{"formula": "face-centered cubic Ba", "xc": "PBEsol", "cell volume per atom [Å³ per atom]": 59, "experiment": "Ba (Im-3m): volume 63.44 Å³/atom (300 K, diffraction)"}